{"compound": "carbon diselenide (CSe₂)", "space_group": "P4₂/mnm", "method": "HSE06+D3", "remark": "doubtful: it relaxed to a cell whose proportions differ from the given one's by over 8%", "average volume per atom [Å3/atom]": 36}
{"compound": "NiFe", "space_group": "P4/nmm", "method": "GGA-PBEsol", "average volume per atom [Å3/atom]": 11, "experiment": "NiFe (P4/mmm): volume 11.49 Å³/atom (diffraction)"}
{"compound": "TiNbCo₄", "space_group": "P4₁22", "method": "GGA-PBEsol", "average volume per atom [Å3/atom]": 12}
{"compound": "MoPd3", "space_group": "R-3m", "method": "AM05", "average volume per atom [Å3/atom]": 15}
{"compound": "Y₆ScGaN₈", "space_group": "P2/m", "system": "(001) in-plane biaxial strain of +1.5%", "method": "r²SCAN", "average volume per atom [Å3/atom]": 14}
{"compound": "CoPtPd₂", "space_group": "Pmm2", "method": "GGA-PBEsol", "average volume per atom [Å3/atom]": 14}
{"compound": "La₆FeBi₂", "space_group": "P6̄2m", "method": "AM05", "average volume per atom [Å3/atom]": 30}
{"compound": "21R-silicon carbide", "system": "at 8 GPa", "method": "GFN1-xTB (tight binding)", "average volume per atom [Å3/atom]": 11, "experiment": "SiC (P3m1) at ambient pressure: volume 10.35 Å³/atom (diffraction)"}
{"compound": "Al4GaP5", "space_group": "I-4", "method": "PBEsol+D3", "average volume per atom [Å3/atom]": 20}
{"compound": "CoPt3Ni2Si3", "space_group": "Imm2", "system": "+0.5% uniaxial strain along [001]", "method": "PET-OMat-S (machine-learned potential)", "average volume per atom [Å3/atom]": 14}
{"compound": "In₃B₂Sb₅", "space_group": "I4̄m2", "method": "r²SCAN", "average volume per atom [Å3/atom]": 28}
{"compound": "Cu₂ZnPbSe₃Te", "space_group": "Cm", "method": "GGA-PBEsol", "average volume per atom [Å3/atom]": 25}